First-principles data

Compound & Space group & System & Functional & Remark & Result & lab value \\
\hline
MgZnSe$_{2}$ & P3m1, no. 156 & - & PBEsol on HSE06 bands + SOC & - & isotropic average of the electron mobility at room temperature 433.7 cm² V⁻¹ s⁻¹; 300 K electron mobility parallel to the basal plane 453.1 cm² V⁻¹ s⁻¹; c-axis electron mobility at room temperature 395.0 cm² V⁻¹ s⁻¹; μ$_{n}$ (∥ stress, 300 K) 395.0 cm² V⁻¹ s⁻¹; μ$_{n}$ (⊥ stress, avg., 300 K) 453.1 cm² V⁻¹ s⁻¹; directionally averaged hole mobility at room temperature 32.22 cm² V⁻¹ s⁻¹ & - \\
SnSiGe$_{2}$ & P$\bar{4}$m2, no. 115 & -2.25% (001) biaxial strain & PBEsol on HSE06 bands + SOC & - & isotropic average of the electron mobility at room temperature 386.9 cm² V⁻¹ s⁻¹; directionally averaged electron mobility in the plane of the applied strain at room temperature 307.3 cm² V⁻¹ s⁻¹; electron drift mobility at room temperature, perpendicular to the strain plane 546.1 cm² V⁻¹ s⁻¹; 300 K average hole mobility in the plane of the applied strain 4082 cm² V⁻¹ s⁻¹ & - \\
GaAl$_{2}$P$_{2}$As & I$\bar{4}$m2, no. 119 & - & PBEsol on HSE06 bands + SOC & - & isotropic average of the electron mobility at room temperature 391.1 cm² V⁻¹ s⁻¹; 300 K electron mobility parallel to the basal plane 393.5 cm² V⁻¹ s⁻¹; c-axis electron mobility at room temperature 386.5 cm² V⁻¹ s⁻¹; directionally averaged electron mobility in the plane of the applied strain at room temperature 393.5 cm² V⁻¹ s⁻¹; electron drift mobility at room temperature, perpendicular to the strain plane 386.5 cm² V⁻¹ s⁻¹; directionally averaged hole mobility at room temperature 181.6 cm² V⁻¹ s⁻¹ & - \\
RbTlS & R3m & - & PBEsol on HSE06 bands + SOC & - & isotropic average of the electron mobility at room temperature 76.50 cm² V⁻¹ s⁻¹; 300 K electron mobility parallel to the basal plane 78.24 cm² V⁻¹ s⁻¹; c-axis electron mobility at room temperature 73.03 cm² V⁻¹ s⁻¹ & - \\
Na4SSe & P4/mmm & - & PBEsol on HSE06 bands + SOC & - & isotropic average of the electron mobility at room temperature 94.21 cm² V⁻¹ s⁻¹; 300 K electron mobility parallel to the basal plane 93.89 cm² V⁻¹ s⁻¹; c-axis electron mobility at room temperature 94.86 cm² V⁻¹ s⁻¹ & - \\
alpha-mercury sulfide & - & - & PBEsol on HSE06 bands + SOC & - & isotropic average of the electron mobility at room temperature 47.08 cm² V⁻¹ s⁻¹; 300 K electron mobility parallel to the basal plane 39.17 cm² V⁻¹ s⁻¹; c-axis electron mobility at room temperature 62.91 cm² V⁻¹ s⁻¹; directionally averaged electron mobility in the plane of the applied strain at room temperature 39.17 cm² V⁻¹ s⁻¹; electron drift mobility at room temperature, perpendicular to the strain plane 62.91 cm² V⁻¹ s⁻¹ & electron mobility = 45 cm²/(V s) (cinnabar (α, hexagonal)), electron mobility = 10 cm²/(V s) (cinnabar, single crystal, in the basal plane, 300 K, natural crystal, maximum value), electron mobility = 45 cm²/(V s) (α, along c) \\
In2AlN3 & P3m1 & -1% uniaxial strain along [0001] & PBEsol on HSE06 bands + SOC & - & isotropic average of the electron mobility at room temperature 1753 cm² V⁻¹ s⁻¹; μ$_{n}$ (∥ stress, 300 K) 1833 cm² V⁻¹ s⁻¹; μ$_{n}$ (⊥ stress, avg., 300 K) 1713 cm² V⁻¹ s⁻¹; directionally averaged hole mobility at room temperature 59.82 cm² V⁻¹ s⁻¹; μ$_{h}$ along the stress axis at room temperature 17.19 cm² V⁻¹ s⁻¹; μ$_{p}$ (⊥ stress, avg., 300 K) 81.13 cm² V⁻¹ s⁻¹ & - \\
Cd$_{2}$SeTe & P$\bar{4}$m2, no. 115 & uniaxially strained by -1.5% along [001] & PBEsol on HSE06 bands + SOC & - & isotropic average of the electron mobility at room temperature 972.8 cm² V⁻¹ s⁻¹; μ$_{n}$ (∥ stress, 300 K) 995.4 cm² V⁻¹ s⁻¹; μ$_{n}$ (⊥ stress, avg., 300 K) 961.5 cm² V⁻¹ s⁻¹; directionally averaged hole mobility at room temperature 66.72 cm² V⁻¹ s⁻¹; μ$_{h}$ along the stress axis at room temperature 57.59 cm² V⁻¹ s⁻¹; μ$_{p}$ (⊥ stress, avg., 300 K) 71.29 cm² V⁻¹ s⁻¹ & - \\
zinc telluride & P6$_{4}$22, no. 181 & uniaxially strained by -1.6% along [1$\bar{1}$00] & PBEsol on HSE06 bands + SOC & - & isotropic average of the electron mobility at room temperature 1134 cm² V⁻¹ s⁻¹; μ$_{n}$ (∥ stress, 300 K) 1005 cm² V⁻¹ s⁻¹; μ$_{n}$ (⊥ stress, avg., 300 K) 1198 cm² V⁻¹ s⁻¹; directionally averaged hole mobility at room temperature 146.0 cm² V⁻¹ s⁻¹; μ$_{h}$ along the stress axis at room temperature 50.72 cm² V⁻¹ s⁻¹; μ$_{p}$ (⊥ stress, avg., 300 K) 193.7 cm² V⁻¹ s⁻¹ & unstrained ZnTe (F-43m): electron mobility = 340 cm²/(V s) (298 K), hole mobility = 100 cm²/(V s) (298 K) \\
GaAlAsSb & P3m1 & - & PBEsol on HSE06 bands + SOC & - & isotropic average of the electron mobility at room temperature 2191 cm² V⁻¹ s⁻¹; 300 K electron mobility parallel to the basal plane 2459 cm² V⁻¹ s⁻¹; c-axis electron mobility at room temperature 1654 cm² V⁻¹ s⁻¹; directionally averaged electron mobility in the plane of the applied strain at room temperature 2459 cm² V⁻¹ s⁻¹; electron drift mobility at room temperature, perpendicular to the strain plane 1654 cm² V⁻¹ s⁻¹; directionally averaged hole mobility at room temperature 1319 cm² V⁻¹ s⁻¹ & - \\
Ge$_{2}$Si & P$\bar{3}$m1, no. 164 & -0.75% (0001) biaxial strain & PBEsol on HSE06 bands + SOC & doubtful & isotropic average of the electron mobility at room temperature 1030 cm² V⁻¹ s⁻¹; directionally averaged electron mobility in the plane of the applied strain at room temperature 1024 cm² V⁻¹ s⁻¹; directionally averaged hole mobility at room temperature 5957 cm² V⁻¹ s⁻¹; 300 K average hole mobility in the plane of the applied strain 8253 cm² V⁻¹ s⁻¹; μ$_{p}$ normal to the strained plane at room temperature 1367 cm² V⁻¹ s⁻¹ & - \\
Al2GaInN4 & P-42m & - & PBEsol on HSE06 bands + SOC & - & isotropic average of the electron mobility at room temperature 1049 cm² V⁻¹ s⁻¹; 300 K electron mobility parallel to the basal plane 1084 cm² V⁻¹ s⁻¹; c-axis electron mobility at room temperature 979.4 cm² V⁻¹ s⁻¹; directionally averaged hole mobility at room temperature 46.74 cm² V⁻¹ s⁻¹; μ$_{h}$ in the basal plane at room temperature 48.48 cm² V⁻¹ s⁻¹; c-axis hole mobility at room temperature 43.27 cm² V⁻¹ s⁻¹ & - \\
wurtzite CdSe & P63mc & - & PBEsol on HSE06 bands + SOC & - & isotropic average of the electron mobility at room temperature 707.6 cm² V⁻¹ s⁻¹; 300 K electron mobility parallel to the basal plane 700.5 cm² V⁻¹ s⁻¹; c-axis electron mobility at room temperature 721.9 cm² V⁻¹ s⁻¹; directionally averaged electron mobility in the plane of the applied strain at room temperature 711.2 cm² V⁻¹ s⁻¹; electron drift mobility at room temperature, perpendicular to the strain plane 700.5 cm² V⁻¹ s⁻¹; directionally averaged hole mobility at room temperature 38.25 cm² V⁻¹ s⁻¹ & electron mobility = 650 cm²/(V s) (295 K), electron mobility = 650 cm²/(V s) (hexagonal (α)), hole mobility = 50 cm²/(V s) (300 K) \\
lithium nitride & Pm$\bar{3}$m, no. 221 & uniaxially strained by +1% along [001] & PBEsol on HSE06 bands + SOC & - & isotropic average of the electron mobility at room temperature 543.8 cm² V⁻¹ s⁻¹; μ$_{n}$ (∥ stress, 300 K) 557.4 cm² V⁻¹ s⁻¹; μ$_{n}$ (⊥ stress, avg., 300 K) 537.0 cm² V⁻¹ s⁻¹; directionally averaged hole mobility at room temperature 29.98 cm² V⁻¹ s⁻¹; μ$_{h}$ along the stress axis at room temperature 31.11 cm² V⁻¹ s⁻¹; μ$_{p}$ (⊥ stress, avg., 300 K) 29.41 cm² V⁻¹ s⁻¹ & - \\
AlB$_{3}$N$_{4}$ & Pm, no. 6 & uniaxially strained by -1.5% along [001] & PBEsol on HSE06 bands + SOC & - & isotropic average of the electron mobility at room temperature 81.00 cm² V⁻¹ s⁻¹; μ$_{n}$ (∥ stress, 300 K) 55.50 cm² V⁻¹ s⁻¹; μ$_{n}$ (⊥ stress, avg., 300 K) 93.74 cm² V⁻¹ s⁻¹; directionally averaged hole mobility at room temperature 34.20 cm² V⁻¹ s⁻¹; μ$_{h}$ along the stress axis at room temperature 52.21 cm² V⁻¹ s⁻¹; μ$_{p}$ (⊥ stress, avg., 300 K) 25.20 cm² V⁻¹ s⁻¹ & - \\
TiRuAl$_{2}$ & F$\bar{4}$3m, no. 216 & -1.2% (001) biaxial strain & PBEsol on HSE06 bands + SOC & - & isotropic average of the electron mobility at room temperature 177.7 cm² V⁻¹ s⁻¹; directionally averaged electron mobility in the plane of the applied strain at room temperature 164.7 cm² V⁻¹ s⁻¹; electron drift mobility at room temperature, perpendicular to the strain plane 203.9 cm² V⁻¹ s⁻¹; directionally averaged hole mobility at room temperature 166.2 cm² V⁻¹ s⁻¹; 300 K average hole mobility in the plane of the applied strain 185.7 cm² V⁻¹ s⁻¹; μ$_{p}$ normal to the strained plane at room temperature 127.1 cm² V⁻¹ s⁻¹ & - \\
HfSnS$_{4}$ & P3m1, no. 156 & +1.5% (0001) biaxial strain & PBEsol on HSE06 bands + SOC & - & isotropic average of the electron mobility at room temperature 25.72 cm² V⁻¹ s⁻¹; directionally averaged electron mobility in the plane of the applied strain at room temperature 37.99 cm² V⁻¹ s⁻¹; electron drift mobility at room temperature, perpendicular to the strain plane 1.166 cm² V⁻¹ s⁻¹; directionally averaged hole mobility at room temperature 12.97 cm² V⁻¹ s⁻¹; 300 K average hole mobility in the plane of the applied strain 5.796 cm² V⁻¹ s⁻¹; μ$_{p}$ normal to the strained plane at room temperature 27.32 cm² V⁻¹ s⁻¹ & - \\
ZrTiS$_{4}$ & P$\bar{3}$m1, no. 164 & - & PBEsol on HSE06 bands + SOC & - & isotropic average of the electron mobility at room temperature 28.02 cm² V⁻¹ s⁻¹; 300 K electron mobility parallel to the basal plane 35.72 cm² V⁻¹ s⁻¹; c-axis electron mobility at room temperature 12.62 cm² V⁻¹ s⁻¹; directionally averaged electron mobility in the plane of the applied strain at room temperature 35.72 cm² V⁻¹ s⁻¹; electron drift mobility at room temperature, perpendicular to the strain plane 12.62 cm² V⁻¹ s⁻¹; directionally averaged hole mobility at room temperature 41.57 cm² V⁻¹ s⁻¹ & - \\
MgGeSe$_{2}$ & R$\bar{3}$m, no. 166 & - & PBEsol on HSE06 bands + SOC & - & isotropic average of the electron mobility at room temperature 133.6 cm² V⁻¹ s⁻¹; 300 K electron mobility parallel to the basal plane 128.8 cm² V⁻¹ s⁻¹; c-axis electron mobility at room temperature 143.2 cm² V⁻¹ s⁻¹; directionally averaged hole mobility at room temperature 42.57 cm² V⁻¹ s⁻¹; μ$_{h}$ in the basal plane at room temperature 33.12 cm² V⁻¹ s⁻¹; c-axis hole mobility at room temperature 61.46 cm² V⁻¹ s⁻¹ & - \\
BaSrTe2 & R-3m & - & PBEsol on HSE06 bands + SOC & - & isotropic average of the electron mobility at room temperature 56.34 cm² V⁻¹ s⁻¹; 300 K electron mobility parallel to the basal plane 56.11 cm² V⁻¹ s⁻¹; c-axis electron mobility at room temperature 56.80 cm² V⁻¹ s⁻¹; directionally averaged hole mobility at room temperature 40.04 cm² V⁻¹ s⁻¹; μ$_{h}$ in the basal plane at room temperature 39.10 cm² V⁻¹ s⁻¹; c-axis hole mobility at room temperature 41.93 cm² V⁻¹ s⁻¹ & - \\
GeSiC$_{2}$ & P$\bar{4}$m2, no. 115 & at a pressure of 10 GPa & PBEsol on HSE06 bands + SOC & doubtful & isotropic average of the electron mobility at room temperature 1687 cm² V⁻¹ s⁻¹; 300 K electron mobility parallel to the basal plane 1285 cm² V⁻¹ s⁻¹; directionally averaged hole mobility at room temperature 437.3 cm² V⁻¹ s⁻¹; μ$_{h}$ in the basal plane at room temperature 439.8 cm² V⁻¹ s⁻¹; c-axis hole mobility at room temperature 432.2 cm² V⁻¹ s⁻¹ & - \\
Al$_{2}$AsSb & P$\bar{4}$m2, no. 115 & uniaxially strained by -1% along [110] & PBEsol on HSE06 bands + SOC & - & isotropic average of the electron mobility at room temperature 1657 cm² V⁻¹ s⁻¹; μ$_{n}$ (∥ stress, 300 K) 1678 cm² V⁻¹ s⁻¹; μ$_{n}$ (⊥ stress, avg., 300 K) 1647 cm² V⁻¹ s⁻¹; directionally averaged hole mobility at room temperature 639.9 cm² V⁻¹ s⁻¹; μ$_{h}$ along the stress axis at room temperature 797.5 cm² V⁻¹ s⁻¹; μ$_{p}$ (⊥ stress, avg., 300 K) 561.2 cm² V⁻¹ s⁻¹ & - \\
Sr$_{2}$AgP & R$\bar{3}$m, no. 166 & - & PBEsol on HSE06 bands + SOC & - & isotropic average of the electron mobility at room temperature 240.3 cm² V⁻¹ s⁻¹; 300 K electron mobility parallel to the basal plane 252.8 cm² V⁻¹ s⁻¹; c-axis electron mobility at room temperature 215.5 cm² V⁻¹ s⁻¹ & - \\
tin monosulfide & Cmc2$_{1}$, no. 36 & -4.5% (001) biaxial strain & PBEsol on HSE06 bands + SOC & - & isotropic average of the electron mobility at room temperature 256.5 cm² V⁻¹ s⁻¹; directionally averaged electron mobility in the plane of the applied strain at room temperature 277.5 cm² V⁻¹ s⁻¹; electron drift mobility at room temperature, perpendicular to the strain plane 214.6 cm² V⁻¹ s⁻¹; directionally averaged hole mobility at room temperature 106.5 cm² V⁻¹ s⁻¹; 300 K average hole mobility in the plane of the applied strain 80.94 cm² V⁻¹ s⁻¹; μ$_{p}$ normal to the strained plane at room temperature 157.6 cm² V⁻¹ s⁻¹ & unstrained SnS (orthorhombic, Pnma): electron mobility = 13 cm²/(V s); unstrained SnS (orthorhombic, distorted NaCl, Pnma): hole mobility = 90 cm²/(V s) (300 K) \\
MgCdO2 & R-3m & - & PBEsol on HSE06 bands + SOC & - & isotropic average of the electron mobility at room temperature 301.7 cm² V⁻¹ s⁻¹; 300 K electron mobility parallel to the basal plane 282.0 cm² V⁻¹ s⁻¹; c-axis electron mobility at room temperature 340.9 cm² V⁻¹ s⁻¹; directionally averaged electron mobility in the plane of the applied strain at room temperature 282.0 cm² V⁻¹ s⁻¹; electron drift mobility at room temperature, perpendicular to the strain plane 340.9 cm² V⁻¹ s⁻¹ & - \\
WTe2 & R3m & - & PBEsol on HSE06 bands + SOC & - & isotropic average of the electron mobility at room temperature 202.4 cm² V⁻¹ s⁻¹; 300 K electron mobility parallel to the basal plane 215.0 cm² V⁻¹ s⁻¹; c-axis electron mobility at room temperature 177.2 cm² V⁻¹ s⁻¹; directionally averaged electron mobility in the plane of the applied strain at room temperature 215.0 cm² V⁻¹ s⁻¹; electron drift mobility at room temperature, perpendicular to the strain plane 177.1 cm² V⁻¹ s⁻¹; directionally averaged hole mobility at room temperature 525.7 cm² V⁻¹ s⁻¹ & - \\
GaAl$_{3}$N$_{4}$ & Cm, no. 8 & -0.5% (001) biaxial strain & PBEsol on HSE06 bands + SOC & - & isotropic average of the electron mobility at room temperature 868.7 cm² V⁻¹ s⁻¹; directionally averaged electron mobility in the plane of the applied strain at room temperature 834.9 cm² V⁻¹ s⁻¹; electron drift mobility at room temperature, perpendicular to the strain plane 936.2 cm² V⁻¹ s⁻¹; directionally averaged hole mobility at room temperature 58.95 cm² V⁻¹ s⁻¹; 300 K average hole mobility in the plane of the applied strain 65.44 cm² V⁻¹ s⁻¹; μ$_{p}$ normal to the strained plane at room temperature 45.97 cm² V⁻¹ s⁻¹ & Al0.75Ga0.25N (alloy, P63mc): electron mobility = 26 cm²/(V s) (film, 5.6e+18 carriers per cm³, n-type, Si-doped) \\
CsRbCa$_{2}$As$_{2}$ & P4mm, no. 99 & - & PBEsol on HSE06 bands + SOC & - & isotropic average of the electron mobility at room temperature 130.3 cm² V⁻¹ s⁻¹; 300 K electron mobility parallel to the basal plane 134.6 cm² V⁻¹ s⁻¹; c-axis electron mobility at room temperature 121.6 cm² V⁻¹ s⁻¹ & - \\
molybdenum dinitride & P$\bar{6}$m2, no. 187 & +2.25% (0001) biaxial strain & PBEsol on HSE06 bands + SOC & - & isotropic average of the electron mobility at room temperature 899.2 cm² V⁻¹ s⁻¹; directionally averaged electron mobility in the plane of the applied strain at room temperature 1083 cm² V⁻¹ s⁻¹; electron drift mobility at room temperature, perpendicular to the strain plane 531.8 cm² V⁻¹ s⁻¹; directionally averaged hole mobility at room temperature 2263 cm² V⁻¹ s⁻¹; 300 K average hole mobility in the plane of the applied strain 1567 cm² V⁻¹ s⁻¹; μ$_{p}$ normal to the strained plane at room temperature 3655 cm² V⁻¹ s⁻¹ & - \\
Zn2GeSiN4 & I-42m & -3% uniaxial strain along [001] & PBEsol on HSE06 bands + SOC & - & isotropic average of the electron mobility at room temperature 804.5 cm² V⁻¹ s⁻¹; μ$_{n}$ (∥ stress, 300 K) 625.1 cm² V⁻¹ s⁻¹; μ$_{n}$ (⊥ stress, avg., 300 K) 894.2 cm² V⁻¹ s⁻¹; directionally averaged hole mobility at room temperature 37.92 cm² V⁻¹ s⁻¹; μ$_{h}$ along the stress axis at room temperature 28.26 cm² V⁻¹ s⁻¹; μ$_{p}$ (⊥ stress, avg., 300 K) 42.75 cm² V⁻¹ s⁻¹ & - \\
CaCd2O3 & P-3m1 & - & PBEsol on HSE06 bands + SOC & - & isotropic average of the electron mobility at room temperature 272.4 cm² V⁻¹ s⁻¹; 300 K electron mobility parallel to the basal plane 276.1 cm² V⁻¹ s⁻¹; c-axis electron mobility at room temperature 265.0 cm² V⁻¹ s⁻¹ & - \\
TaS2H & R3m & - & PBEsol on HSE06 bands + SOC & - & isotropic average of the electron mobility at room temperature 249.2 cm² V⁻¹ s⁻¹; 300 K electron mobility parallel to the basal plane 243.3 cm² V⁻¹ s⁻¹; c-axis electron mobility at room temperature 260.9 cm² V⁻¹ s⁻¹; directionally averaged hole mobility at room temperature 104.0 cm² V⁻¹ s⁻¹; μ$_{h}$ in the basal plane at room temperature 128.2 cm² V⁻¹ s⁻¹; c-axis hole mobility at room temperature 55.66 cm² V⁻¹ s⁻¹ & - \\